Simulation summary

A (110) film of HgTe (about 7 Å thick) was studied in DFT-PBEsol, where its electron affinity χ equals 4.3 eV.

a (11-20)-oriented PbAs2O6 surface (space group P-31m, no. 162) (d_slab = 5.0 Å) was studied in RPBE, where its electron affinity χ equals 3.4 eV.

A sheet of Bi2S3 (space group R-3m, no. 166) (1L) was studied in PBE+D3(BJ), where its electron affinity χ equals 5.3 eV.

Within DFT-PBEsol, the (001) surface of cubic RbBH4 (space group F-43m) (13.9 Å film) is found to have an electron affinity χ of 0.7 eV.

The (11-20) surface of SiC2 (space group P-3m1) (4.4 Å film) was studied in HSE06@PBE (remark: doubtful: the step to a band edge, which was taken from another method's bands, may not hold here), where its electron affinity χ equals 4.3 eV.

Within PBE+D3(BJ), a (110)-oriented rock-salt LiCl surface (space group Fm-3m, no. 225) (d_slab = 14.6 Å) is found to have an electron affinity χ of 1.6 eV.

Within HSE06@PBE, a sheet of InGaSSe (space group P63mc) (1 layer) (remark: doubtful) is found to have an electron affinity χ of 3.6 eV.

a (110)-oriented InN surface (space group F-43m, no. 216) (d_slab = 5.3 Å) was studied in r2SCAN+D3(BJ), where its electron affinity χ equals 4.5 eV. Experiment gives InN (P63mc) an electron affinity of 5.8 eV.

Within DFT-PBE, a (11-20)-oriented SnSiGe2 surface (space group P3m1, no. 156) (4.1 Å film with H-terminated surfaces) is found to have an electron affinity χ of 2.8 eV.

a (11-20)-oriented Cd2AsCl surface (space group P3m1, no. 156) (d_slab = 6.7 Å) was studied in DFT-PBEsol, where its electron affinity χ equals 4.3 eV.

Within HSE06@PBE, a (11-20)-oriented ZnCdS2 surface (space group R3m, no. 160) (d_slab = 5.9 Å) is found to have an electron affinity χ of 3.7 eV.

A sheet of GaInSe2 (space group R3m, no. 160) (1L) was studied in PBE0@PBE (remark: doubtful), where its electron affinity χ equals 3.7 eV.

Within DFT-PBE, the (110) surface of sphalerite (ZnS) (d_slab = 9.6 Å) is found to have an electron affinity χ of 3.7 eV. When it is measured, the electron affinity is 3.8 eV ((110) face, photoemission ionisation energy minus band gap).

Within PBE+D3(BJ), a sheet of CaCdI4 (space group P2/m) (4 layers) is found to have an electron affinity χ of 4.1 eV.

Within PBEsol+D3(BJ), a sheet of BiBr3 (space group C2/m) (1 layer) is found to have an electron affinity χ of 4.3 eV.

a (100)-oriented CsCNS surface (space group Pnma, no. 62) (d_slab = 7.9 Å) was studied in PBE0@PBE, where its electron affinity χ equals 0.8 eV.

A sheet of HfSe2 (space group P63/mmc) (2 layers) was studied in DFT-r2SCAN, where its electron affinity χ equals 5.6 eV.

Within DFT (LDA), a (001)-oriented AlLiO2 surface (space group P41212, no. 92) (d_slab = 4.7 Å) is found to have an electron affinity χ of 2.9 eV.

The (110) surface of BeTe (space group F-43m) (13.9 Å film) was studied in revPBE, where its electron affinity χ equals 3.6 eV.

A sheet of Sn3HfS8 (space group C2/m, no. 12) (1L) was studied in r2SCAN+D3(BJ), where its electron affinity χ equals 5.7 eV.

a (010)-oriented Sn2SiGe3 surface (space group Cm, no. 8) (6.4 Å film with H-terminated surfaces) was studied in DFT-PBE, where its electron affinity χ equals 3.6 eV.

Within rev-vdW-DF2, a (110)-oriented zinc-blende GaSb surface (d_slab = 17.6 Å) is found to have an electron affinity χ of 4.2 eV. In experiments on the (110) surface of GaSb (F-43m), the electron affinity is 4.06 eV (single crystal, (110) face, photoelectric threshold minus gap).

Within DFT-HSE06, the (100) surface of Cd2ZnS2Se (space group Imm2) (4.1 Å film) is found to have an electron affinity χ of 3.3 eV.

Within HSE06@PBE, a (10-10)-oriented hexagonal CdTe surface (d_slab = 4.0 Å) is found to have an electron affinity χ of 3.4 eV. Measurements on CdTe (F-43m) find an electron affinity of 4.4 eV (approximate value).

A sheet of GeSb2SeTe3 (space group R3m, no. 160) (1L) was studied in rVV10 (remark: doubtful), where its electron affinity χ equals 5.1 eV.

Within DFT-r2SCAN, the (11-20) surface of Al2PSb (space group P3m1) (14.3 Å film) is found to have an electron affinity χ of 3.9 eV.

Within PBE+D3, a (10-10)-oriented wurtzite ZnO surface (d_slab = 8.4 Å) is found to have an electron affinity χ of 4.7 eV. As measured, the (10-10) surface of ZnO (P63mc) has an electron affinity of 4.6 eV ((10-10) face).

Within DFT (LDA), a sheet of SbVC2 (space group R3m, no. 160) (N = 2 layers) (remark: doubtful) is found to have an electron affinity χ of 5.7 eV.

Within rSCAN, a sheet of GeSb2Se4 (space group R3m, no. 160) (1L) (remark: doubtful) is found to have an electron affinity χ of 4.8 eV.

The (100) surface of TiO2 (anatase) (d_slab = 5.7 Å) was studied in DFT-PBEsol, where its electron affinity χ equals 4.8 eV. Measurements on TiO2 (anatase, I41/amd) find an electron affinity of 3.9 eV.

a (110)-oriented zinc-blende InP surface (space group F-43m, no. 216) (d_slab = 12.5 Å) was studied in DFT-PBE, where its electron affinity χ equals 4.1 eV. When the (110) surface of InP (F-43m) is measured, the electron affinity is 4.4 eV ((110) face, derived from the photoelectric threshold).

Within DFT-PBE, a (100)-oriented Al3YN4 surface (space group C2/m, no. 12) (d_slab = 9.9 Å) is found to have an electron affinity χ of 2.6 eV.